First-principles data

InGa₂N₂As (P3m1)
functional: DFT-PBEsol
energy of formation: -0.09 eV/atom

Li₂Co₃NbO₈ (R3̄m)
functional: DFT-HSE06
calculated band gap: 3.60 eV

Ta₃Mo₃N₄ (P4mm), uniaxial strain ε = -0.5% along [110]
functional: SevenNet-0 (machine-learned potential)
energy relative to the unstrained cell: 0.337 meV/atom
uniaxial stress, positive in tension: -1.848 GPa

TaCuAl (Amm2), external pressure of 6 GPa
functional: BLYP
density of states within about 0.4 eV of the Fermi level: 0.558 states/eV per atom

Na₄CTe₆O (P6̄2m)
functional: DFT-PBE
volume: 29.6 Å³/atom

NiCuIn (P3m1)
functional: DFT-r2SCAN
volume: 14.2 Å³/atom

W₂MoGe₃Si₃ (I4mm)
functional: PET-MAD-S 1.6 (machine-learned potential)
lowest optical phonon at the zone centre (negative if imaginary): 97.86 cm⁻¹

InAlO₃ (R3c)
functional: WC
mean electron mass: 0.27 m_e

TiSi3O8 (R-3m), R3m order with 12% unlike pairs
functional: SevenNet-0+D3(BJ) (machine-learned potential)
energy of formation: -2.82 eV/atom

hcp Au (P63/mmc)
functional: EAM (force field)
elastic Debye temperature: 162.6 K
experimental value: Au (fcc, Fm-3m): Debye temperature 170 K

rutile-type NiF₂, +1.6% biaxial strain in (001), no Poisson relaxation
functional: DFT-HSE06
net moment: 0.00 μB/atom

HfWC₂ (Imma)
functional: PET-OMAD-S (machine-learned potential)
energy relative to the R-3m order: 41.59 meV/atom

TiV₃O₈ (Cm), (001) biaxial strain, ε = -2.4%
functional: DFT-PBEsol
density of states within about 0.4 eV of the Fermi level: 0.407 states/eV per atom
spin polarisation near the Fermi level: 82.78 %
largest spin moment on one atom: 1.058 μB
energy relative to the unstrained cell: 14.17 meV/atom
mean in-plane stress, positive in tension: -8.043 GPa

CuAlTi₂O₆ (R3)
functional: rev-vdW-DF2
remark: doubtful
mean electron mass: 3.03 m_e

Ag3AsS3 (R3c), -2.4% biaxial strain in the (0001) plane
functional: DFT-r2SCAN
hole mass (harmonic mean over directions): 0.552 m_e
energy relative to the unstrained cell: 2.450 meV/atom
mean in-plane stress, positive in tension: -0.729 GPa

AlBN₂, two-dimensional crystal
functional: DFT (LDA)
calculated smallest direct gap: 4.103 eV

CoTiF₆ (Fm3̄m), (001) biaxial strain, ε = -3%
functional: MACE-MPA-0 (machine-learned potential)
remark: not the ground state
volume: 14.5 Å³/atom

PdPtSe2S2, sheet, +1.5% uniaxial strain along a shortest lattice vector
functional: HSE06@PBE
calculated band gap: 2.02 eV

Cu₃TeS₃Cl (R3m), (101̄0) biaxial strain, ε = -0.8%
functional: DFT-PBE
mean electron mass: 0.37 m_e

Ga₅AlN₆ (R3)
functional: PBE0@PBE
calculated band gap: 4.00 eV

TaSiC₂ (P3m1)
functional: PET-OMat-S (machine-learned potential)
bulk modulus: 191 GPa

ordered Mg₀.₅Cd₀.₅Te (P4̄m2)
functional: DFT-HSE06
calculated smallest direct gap: 2.317 eV

ordered AlTe₀.₂₅Se₀.₅S₀.₂₅ (P3m1)
functional: PBE+D3(BJ)
remark: doubtful
mean electronic relative permittivity: 7.141

kesterite Cu₂ZnSnSe₄, (001) biaxial strain, ε = -1%
functional: DFT-PBEsol
volume: 22.9 Å³/atom
experimental value: unstrained Cu2ZnSnSe4 (I-42m): volume 22.93 Å³/atom (diffraction)

dolomite CaMgC₂O₆
functional: DFT-PBEsol
energy of formation: -2.26 eV/atom
experimental value: formation enthalpy -2315 kJ/mol (hexagonal)

wurtzite Si₀.₅Ge₀.₅, uniaxial strain ε = -2% along [11̄00]
functional: DFT (LDA)
volume: 20.3 Å³/atom

Cs₂LaYZn₂Te₆ (C2/m), +2% strain along [001], no Poisson relaxation
functional: DFT-PBE
mean distance to the nearest neighbour: 2.984 Å
shortest distance from Zn to its first shell of neighbours: 2.672 Å
longest distance from Zn to its first shell of neighbours: 2.789 Å

Ge₃Hf₃N₈ (Pm)
functional: DFT-HSE06
calculated band gap: 2.73 eV

Na₂V₂O₅F₂ (C2/c)
functional: DFT-r2SCAN
largest spin moment on one atom: 0.000 μB

ScRuCd₂ (Fm3̄m), at the lattice parameters of ScRuGa₂
functional: r2SCAN+SOC
density of states within about 0.2 eV of the Fermi level: 0.935 states/eV per atom
mean Fermi velocity: 3.673 10⁵ m/s

Fe₁₃Sn₃ (Pm3̄m)
functional: WC
net moment: 1.82 μB/atom

Nb₂TiVO₈ (C2/m), applied [010]–[001] shear of +4.5%
functional: DFT-PBE
net moment: 0.22 μB/atom